Calculations on CaReF₆ [#148] (-1% biaxial strain in the (11-20) plane) with LDA yield a magnetic moment of 0.38 μB per atom.

Calculations on RuRh₂Al₃ [#123] with PBEsol yield an elastic stiffness c33 of 379.5 GPa, an elastic stiffness c44 of 121.0 GPa, a Poisson's ratio (Hill) of 0.260, a polycrystalline longitudinal sound velocity of 6.804 km/s, a polycrystalline transverse sound velocity of 3.877 km/s and a θD^el of 543.9 K.

Calculations on Cu₂Ga₂Sn [#164] with PET-OMat-S (machine-learned potential) (remark: without LO-TO splitting) yield a highest optical phonon frequency at Γ of 167 cm-1.

With r2SCAN, we obtain for V4C3 [Cmmm] an enthalpy of formation of -0.63 eV/atom.

With PET-OMAD-S+D3(BJ) (machine-learned potential), we obtain for MgCdHg₂Te₄ [#156] a mean atomic volume of 32.9 Å³/atom.

With LDA, we obtain for Cs₂CoS₂F [#164] (+2.25% uniaxial strain along [0001]) an energy difference ΔE with respect to the unstrained lattice of 3.174 meV atom⁻¹ and an axial stress under uniaxial loading (tensile positive) of 2.209 GPa.

Calculations on CsKAg₂Te₂ [#164] with LDA yield a calculated direct band gap of 0.384 eV.

With MACE-MPA-0 (machine-learned potential), we obtain for FeCo₅ [#189] a mean atomic volume of 11.1 Å³/atom.

Calculations on Y₃Au₂Ag [#123] with r2SCAN yield a bulk resistivity × MFP, c direction of 13.35 10⁻¹⁶ Ω m².

Calculations on ScAgCuGa [#216] with SevenNet-l3i5 (machine-learned potential) yield an enthalpy of formation of -0.32 eV/atom.

Calculations on HgMgSe2 [Pmc21] (+2.4% biaxial strain in the (001) plane) with PET-OMAD-S+D3(BJ) (machine-learned potential) (remark: without LO-TO splitting) yield a highest optical phonon frequency at Γ of 282 cm-1.

Calculations on yttrium orthoniobate (YNbO₄) [#36] (on the lattice of LaNbO4) with PBEsol (remark: without LO-TO splitting) yield a highest optical phonon frequency at Γ of 831 cm-1. As measured, unstrained YNbO4 (M fergusonite (monoclinic), C2/c) has a highest zone-centre phonon of 815 cm⁻¹ (powder, Raman-active modes only, Raman spectroscopy).

With PBEsol, we obtain for HfCoCuAl [#25] a mean atomic volume of 14.1 Å³/atom.

With r2SCAN, we obtain for YRhC₂ [#38] (+2% uniaxial strain along [010], other dimensions held) (remark: without LO-TO splitting) a highest optical phonon frequency at Γ of 1411 cm-1.

Calculations on Hf3ZrTi2Au3Cu3 [Cmm2] (+2.4% uniaxial strain along [001], other dimensions held) with r2SCAN yield a lowest optical phonon frequency at Γ (imaginary shown as negative) of 54.71 cm-1.

Calculations on NbIrSi [#216] with PBEsol yield a mean atomic volume of 17.0 Å³/atom. In experiments on NbIrSi (Pnma), the volume is 14.76 Å³/atom (diffraction).